Calculated properties

Hf<sub>8</sub>CoPd<sub>3</sub> (space group P4/mmm, #123) | PBEsol | formation energy from the elements -0.5 eV per atom
pyrochlore La<sub>2</sub>Sn<sub>2</sub>O<sub>7</sub>, uniaxial strain ∥ [001]: -1% | PBEsol | m<sub>e</sub>* 0.35 mₑ
ScFeC2 (space group Amm2) | RPA@PBEsol (remark: doubtful: it includes the strain energy of another functional's geometry) | formation energy from the elements -0.3 eV per atom
Ca<sub>3</sub>CdO<sub>4</sub> (space group Pmmm, #47) | HSE06 | calculated minimum direct energy gap 4.151 eV
NbCrMo<sub>2</sub>C<sub>2</sub>N<sub>2</sub> (space group P-3m1, #164) | SG4 | electronic DOS in a window of about ±0.4 eV centered on the Fermi energy 0.409 states/eV per atom
MgCdZn<sub>4</sub>Se<sub>6</sub> (space group Cm, #8), at the lattice parameters of MgCdZn<sub>4</sub>S<sub>6</sub> | r²SCAN | m<sub>e</sub>* 0.16 mₑ
L12 VRh<sub>3</sub>, (001) biaxial strain, ε = -1.6% | vdW-DF-C09 | calculated electronic band gap 0.0 eV
Cs2AgAuCl6 (space group I4/mmm), +1.6% uniaxial strain along [001] | optB88-vdW | m<sub>e</sub>* 0.31 mₑ
V<sub>2</sub>MoGe (space group Ama2, #40) | LDA | electronic DOS in a window of about ±0.2 eV centered on the Fermi energy 0.718 states/eV per atom
CuW<sub>8</sub> (space group I4/mmm, #139) | EAM (force field) | compression modulus 266 GPa
brownmillerite-type Sr<sub>2</sub>In<sub>2</sub>O<sub>5</sub> | HSE06 | calculated electronic band gap 2.3 eV
TiSnPtSe6 (space group R3), on the lattice of TiSnPtS6 | LDA | electronic DOS in a window of about ±0.2 eV centered on the Fermi energy 0.260 states/eV per atom
TiV<sub>6</sub>Mn<sub>2</sub> (space group C2/m, #12) | PET-OMat-S (machine-learned potential) | formation energy from the elements -0.2 eV per atom
NiPS<sub>3</sub> (space group C2/m, #12) | LDA | calculated electronic band gap 0.3 eV [experimental value: band gap 1.8 eV (monoclinic layered, single crystal, spectroscopic ellipsometry)]
BaSrHg<sub>2</sub>Sb<sub>2</sub> (space group P-3m1, #164), 2 GPa | SOGGA | cell volume per atom 28 A^3/atom
UPtGa<sub>5</sub> (space group P4/mmm, #123) | MS0 | cell volume per atom 18 A^3/atom
MgSc<sub>3</sub>Se (space group Cmcm, #63) | SevenNet-l3i5 (machine-learned potential) (remark: doubtful: it relaxed to a cell whose proportions differ from the given one's by over 8%) | lowest ω<sub>opt</sub>(Γ) (< 0 if imaginary) 50.83 cm⁻¹
SnRhF<sub>6</sub> (space group R-3, #148) | LDA | electronic DOS in a window of about ±0.2 eV centered on the Fermi energy 0.366 states/eV per atom
NaCaP (space group F-43m, #216) | PBEsol+D3 (remark: without LO-TO splitting) | maximum zone-center phonon frequency (no LO-TO splitting) 240 cm⁻¹
Y2Hf3ScRh6 (space group I4mm) | r²SCAN | formation energy from the elements -1.0 eV per atom
Ta4Pt5Pd (space group P4/mmm), +4.5% uniaxial strain along [100], other dimensions held | EAM (force field) | strain energy E<sub>s</sub> 27.57 meV/atom | axial stress under uniaxial loading (tensile positive) 10.56 GPa
RhCo<sub>3</sub>Ni<sub>2</sub>Ga<sub>6</sub> (space group I4/mmm, #139) | PBEsol+DMFT | largest persistent d-electron local moment in the paramagnet 0.375 Bohr magnetons | instantaneous d-shell moment (maximum over sites) 1.412 Bohr magnetons | quasiparticle mass enhancement 1/Z 1.511
LaY<sub>3</sub>Ge<sub>2</sub>Mo<sub>2</sub>O<sub>16</sub> (space group C2, #5), (010) biaxial strain, ε = -1.5% | PBEsol (remark: doubtful) | m<sub>e</sub>* 1.99 mₑ
RuCo<sub>6</sub>Ni<sub>2</sub> (space group Immm, #71) | r²SCAN (remark: doubtful: two programs disagree under PBEsol) | net magnetization 1.5 μB per atom